Calculated properties

r2SCAN meta-GGA predicts that Li4Os2O7 [P-1, no. 2] has a volume of 10.1 Å³/atom.
r2SCAN meta-GGA predicts that Er3Ni2Al2Si2 [Pm] has a volume of 17.7 Å³/atom.
r2SCAN meta-GGA predicts that MnIF7 [P4/nmm, no. 129] has a volume of 14.3 Å³/atom.
r2SCAN meta-GGA predicts that KFe3S6 [I4/mcm] has a volume of 26.2 Å³/atom.
r2SCAN+U gives TiNb2O3 [P4/mmm] a volume of 12.1 Å³/atom.
r2SCAN+U+rVV10 gives TlCrCl3 [Cc, no. 9] a volume of 24.7 Å³/atom.
DFT (PBEsol) gives AcBC2N2 [C2/c, no. 15] a volume of 14.4 Å³/atom.
r2SCAN meta-GGA gives ScHf2TiN5 [Cm, no. 8] a volume of 12.7 Å³/atom.
r2SCAN meta-GGA gives Gd3Ru2Ge3 [Cmcm, no. 63] a volume of 20.5 Å³/atom.
r2SCAN meta-GGA gives AlCmO3 [R-3c] a volume of 10.6 Å³/atom.
r2SCAN meta-GGA gives Sc(CN2)Br [Pmma] a volume of 18.2 Å³/atom.
r2SCAN+U predicts that nickel(II) oxide [P6_3/mmc, no. 194] has a volume of 9.2 Å³/atom. When NiO (Fm-3m) is measured, the volume is 9.08 Å³/atom (diffraction).